{"formula": "hexagonal CaGa2", "sg": "No. 191", "xc": "DFT (PBE)", "near-Fermi-level density of states (DOS, window half-width ≈ 0.2 eV) [states/eV per atom]": 0.437, "Fermi velocity averaged over the Fermi surface [10⁵ m/s]": 7.100}
{"formula": "tetragonal BaBiO2Br", "sg": "No. 107", "case": "+2% [110] uniaxial strain", "xc": "HSE06@PBE", "computed VBM–CBM gap [eV]": 2.84}
{"formula": "LiH", "sg": "Fm-3m", "xc": "PET-OMAD-S (machine-learned potential)", "aggregate compressional wave velocity VP [km/s]": 10.18, "polycrystalline transverse sound velocity [km/s]": 6.668, "elastic-constant Debye temperature TD [K]": 1097, "experiment": "longitudinal speed of sound = 10.15 km/s (polycrystal, 298 K, 7Li isotope, Voigt average of single-crystal constants, ultrasound), transverse speed of sound = 7.18 km/s (polycrystal, 298 K, 6Li isotope, ultrasound), Debye temperature = 1190 K (calorimetric, 7LiH, low-temperature value)"}
{"formula": "rhombohedral Co3PtSi4", "sg": "No. 146", "case": "+1% [0001] uniaxial strain", "xc": "GFN1-xTB (tight binding)", "mean atomic volume [Å³/atom]": 12.6}
{"formula": "orthorhombic digold trioxide", "sg": "No. 43", "xc": "PBE+D4", "reciprocal of the direction-averaged inverse hole effective mass [m_0]": 2.058}
{"formula": "zinc-blende indium(III) phosphide", "case": "+2% equibiaxial strain in (001)", "xc": "PBE+D4", "mean atomic volume [Å³/atom]": 26.0, "experiment": "unstrained InP (F-43m): volume = 25.27 Å³/atom (diffraction)"}
{"formula": "rhombohedral CsCdAs3O6", "sg": "No. 146", "xc": "mBJ", "computed VBM–CBM gap [eV]": 4.08}
{"formula": "rhombohedral PbGeSSe", "sg": "No. 160", "xc": "MACE-MPA-0 (machine-learned potential)", "mean atomic volume [Å³/atom]": 25.4}
{"formula": "tetragonal AgNiFeF6", "sg": "No. 102", "xc": "r2SCAN meta-GGA", "net magnetization [μB per atom]": 0.33}
{"formula": "rhombohedral PbGeBr2I2", "sg": "No. 166", "xc": "optB88-vdW", "conduction-band effective mass [m_0]": 0.45}
{"formula": "orthorhombic AlIn3Sb2Bi2", "sg": "No. 42", "case": "-1% [010] uniaxial strain", "xc": "MACE-MPA-0 (machine-learned potential)", "mean atomic volume [Å³/atom]": 31.9}
{"formula": "HfWO5", "sg": "I4mm", "xc": "HSE06@PBE", "computed VBM–CBM gap [eV]": 3.27}
{"formula": "monoclinic CdZn5S3Se3", "sg": "No. 8", "case": "-1.5% equibiaxial strain in (001)", "xc": "DFT (PBEsol)", "mean atomic volume [Å³/atom]": 21.4}
{"formula": "trigonal Fe4Ta2O9", "sg": "No. 165", "case": "+1.5% equibiaxial strain in (0001)", "xc": "DFT (PBE)", "(0001) out-of-plane strain [%]": -1.513}
{"formula": "TiNbN2", "sg": "P4/mmm", "case": "+1% uniaxial strain along [110]", "xc": "rev-vdW-DF2", "near-Fermi-level density of states (DOS, window half-width ≈ 0.2 eV) [states/eV per atom]": 0.467, "Fermi velocity averaged over the Fermi surface [10⁵ m/s]": 7.799, "energy relative to the unstrained structure [meV/atom]": 1.900, "σ_uniaxial (tensile > 0) [GPa]": 5.960}
{"formula": "orthorhombic GeSiO4", "sg": "No. 51", "xc": "HSE06 hybrid DFT", "computed minimum direct energy gap [eV]": 5.826}